When InGaSe2 (No. 12) is calculated with r²SCAN+D4, the average electron effective mass is 0.14 m_e.

We ran DFT-r2SCAN on the point defect Pb_Ta in A15 Ta3Au (No. 223) (1 of 24 replaced) (remark: doubtful: the average over energy may be far from the value at the Fermi level itself, and can even change the other way) and found that its electronic DOS in a window of about ±0.4 eV centered on the Fermi energy is 0.925 states/eV per atom.

When the (110) facet of MoReS2Te2 (No. 44) (5.0 Å thick layer) is calculated with DFT (LDA), the electronic DOS in a window of about ±0.2 eV centered on the Fermi energy is 0.342 states/eV per atom.

We ran rVV10 on the point defect P_Ge (site 2 of 2) in GeNO2 (No. 6) (1 of 8 replaced) and found that its length of lattice vector a is 4.948 Å, its b-axis lattice constant is 3.045 Å, its unit cell dimension c is 8.127 Å, its mean distance between the dopant and its 4 nearest neighbours is 1.568 Å and its relative change in mean atomic volume is 1.286 %.

When the point defect Sb_Si (site 4 of 8) in Hf3Ti5Si8 (No. 6) (1 of 16 replaced) is calculated with DFT-r2SCAN, the length of lattice vector a is 6.692 Å, the b-axis lattice constant is 3.721 Å, the unit cell dimension c is 10.24 Å, the mean distance between the dopant and its 9 nearest neighbours is 2.746 Å and the relative change in mean atomic volume is 2.155 %.

We ran RS-DDH on double perovskite Ba2ScTaO6 (No. 225) and found that its calculated band gap is 5.00 eV. Experiment gives Ba2ScTaO6 (Fm-3m) a band gap of 4.66 eV (powder, diffuse reflectance).

When the (11-20) facet of RbAlPH (No. 186) (9.9 Å thick layer) is calculated with DFT-PBEsol, the electron affinity is 1.99 eV.

We ran TASK on the point defect V_Pb^{0} (site 1 of 2) in Pb6Se5Te (No. 12) (36-site supercell) and found that its calculated widest gap in the density of states around E_F is 1.620 eV and its calculated energy separation between the highest filled and lowest empty states is 0.000 eV.